Sr2(HF)2(HF2)2(PF6)F (P4122): theory against experiment

### Volume
| source | value | notes |
|---|---|---|
| DFT (r2SCAN) | 12.17 Å³/atom | calculated |
| experiment | 12.18 Å³/atom | diffraction |